{"compound": "HfTiZr2O8", "space_group": "P-1", "system": "-3% biaxial strain in the (001) plane", "method": "PBEsol", "volume per atom [A^3/atom]": 11.6}
{"compound": "MgAl2O4 spinel", "space_group": "Fd-3m", "system": "-1.5% biaxial strain in the (001) plane, other dimensions held", "method": "PBEsol", "elastic strain energy [meV atom⁻¹]": 6.250, "average in-plane normal stress (+ tensile, − compressive) [GPa]": -6.747}
{"compound": "yttrium cobalt germanide YCo6Ge6", "space_group": "#191", "method": "PBE", "D_calc [g cm⁻³]": 8.249, "mean nearest-neighbour distance [Å]": 2.466, "lattice constant a [Å]": 5.100, "unit cell dimension c [Å]": 7.849, "Y-site bond length averaged over the 20 nearest neighbours [Å]": 3.088}
{"compound": "Fe-Co-Pt compound Fe4CoPt3", "space_group": "#139", "system": "-1.2% isotropic strain within the (001) plane", "method": "LDA", "N(E) within ~0.2 eV of E_F [states/eV per atom]": 0.909, "spin polarization near the Fermi level [%]": -37.64, "largest atomic spin magnetic moment [μ_B]": 2.716}
{"compound": "MgCd2ZnS4", "space_group": "P3m1", "system": "-0.8% uniaxial strain along [11-20]", "method": "HSE06@PBE", "calculated lowest direct bandgap [eV]": 2.396}
{"compound": "ZrW4N5", "space_group": "I4/m", "system": "on the lattice of ZrTi4N5", "method": "PBEsol", "calculated band gap E_g [eV]": 0.00}
{"compound": "Mg2GeSiO6", "space_group": "R3", "system": "R3 order with 25% unlike pairs", "method": "MACE-MPA-0 (machine-learned potential)", "volume per atom [A^3/atom]": 9.6}
{"compound": "Hf1 O8 Si3", "space_group": "#10", "method": "PBE", "remark": "doubtful: it includes the strain energy of another functional's geometry", "E_f [eV atom⁻¹]": -2.67}
{"compound": "magnesium zinc hafnium oxide MgZnHf2O6", "space_group": "#26", "method": "revPBE", "calculated lowest direct bandgap [eV]": 3.621}
{"compound": "AuAlTe2", "space_group": "P-3m1", "method": "MACE-MPA-0 (machine-learned potential)", "volume per atom [A^3/atom]": 25.3}
{"compound": "lead mercury iodide PbHg2I6", "space_group": "#160", "method": "r²SCAN+D3(BJ)", "remark": "doubtful: it includes the strain energy of another functional's geometry", "E_f [eV atom⁻¹]": -0.68}
{"compound": "hafnium zirconium titanium oxide HfZrTi2O8", "space_group": "#25", "method": "GW (G0W0@PBE)", "calculated band gap E_g [eV]": 3.74}
{"compound": "magnesium copper hafnium telluride MgCu2HfTe4", "space_group": "#82", "method": "PBE", "E_f [eV atom⁻¹]": -0.41}
{"compound": "Br1 Cl1 O6 Rb2", "space_group": "#8", "method": "SevenNet-l3i5 (machine-learned potential)", "volume per atom [A^3/atom]": 19.7}
{"compound": "Ge3CO8", "space_group": "C2", "method": "PBEsol", "lowest Γ-point phonon frequency excluding acoustic modes (imaginary reported as negative) [cm^-1]": 97.77}
{"compound": "CO2", "space_group": "P6222", "experiment": "CO2 (Pa-3): volume = 14.82 Å³/atom (150 K, diffraction)", "method": "SevenNet-0 (machine-learned potential)", "volume per atom [A^3/atom]": 8.3}
{"compound": "lanthanum iron titanium sulfide La2FeTiS6", "space_group": "#225", "system": "P = 6 GPa", "method": "PBEsol", "volume per atom [A^3/atom]": 17.8}
{"compound": "strontium zirconium tin oxide Sr2ZrSnO6", "space_group": "#225", "method": "MACE-MPA-0 (machine-learned potential)", "E_f [eV atom⁻¹]": -2.87}
{"compound": "cadmium tin antimonide CdSnSb2", "space_group": "#160", "system": "(0001) in-plane biaxial strain of -4.5%, no out-of-plane cell relaxation", "method": "PBE", "N(E) within ~0.2 eV of E_F [states/eV per atom]": 0.222, "mean carrier speed at the Fermi energy [10⁵ m/s]": 5.223, "elastic strain energy [meV atom⁻¹]": 46.16, "average in-plane normal stress (+ tensile, − compressive) [GPa]": -4.890}
{"compound": "trigonal Mg3Bi2", "method": "PBEsol", "volume per atom [A^3/atom]": 27.5}
{"compound": "hafnium niobium nitride HfNb2N3", "space_group": "#164", "method": "PBEsol", "volume per atom [A^3/atom]": 10.8}
{"compound": "Cl1 F2 Na3", "space_group": "#12", "method": "PBE", "remark": "doubtful: it includes the strain energy of another functional's geometry", "relative energy vs. Immm ordering [meV atom⁻¹]": -5.995}
{"compound": "C1 Ge6 Si5", "space_group": "#156", "method": "rSCAN", "remark": "doubtful: the cell isn't fully relaxed", "volume per atom [A^3/atom]": 19.7}
{"compound": "Ag1 Al1 S1 Se1", "space_group": "#160", "system": "+1.5% isotropic strain within the (0001) plane", "method": "HSEsol", "calculated band gap E_g [eV]": 0.25}
{"compound": "MgZn7O8", "space_group": "Cm", "system": "+2% uniaxial strain along [100]", "method": "PET-OMat-S+D3(BJ) (machine-learned potential)", "elastic strain energy [meV atom⁻¹]": 2.055, "uniaxial stress (+ tensile, − compressive) [GPa]": 2.665}
{"compound": "Hf-Au compound Hf2Au", "space_group": "#139", "system": "lattice fixed to that of Hf2Cu", "method": "r2SCAN", "N(E) within ~0.2 eV of E_F [states/eV per atom]": 0.309, "mean carrier speed at the Fermi energy [10⁵ m/s]": 5.495}
{"compound": "tungsten molybdenum oxide W2MoO9", "space_group": "#65", "system": "ε_[010] = +0.75%, uniaxial", "method": "PBE", "remark": "doubtful: the gap is so narrow that the bands may be inverted", "average electron effective mass [mₑ]": 0.23}
{"compound": "HfSnO4", "space_group": "P-3m1", "system": "-2% biaxial strain in the (0001) plane", "method": "rVV10", "calculated band gap E_g [eV]": 2.41}
{"compound": "Ge5SiN8", "space_group": "F-43m", "method": "HSE06@PBE", "calculated band gap E_g [eV]": 3.17}
{"compound": "MnPt4", "space_group": "I4/mmm", "method": "PBE", "volume per atom [A^3/atom]": 15.3}
{"compound": "hafnium germanide HfGe", "space_group": "#225", "method": "PBEsol", "remark": "without LO-TO splitting", "highest phonon wavenumber at q = 0 (without LO–TO splitting) [cm^-1]": 228}
{"compound": "scandium indium aluminum nitride Sc2InAl2N5", "space_group": "#12", "method": "r2SCAN", "average electron effective mass [mₑ]": 0.49}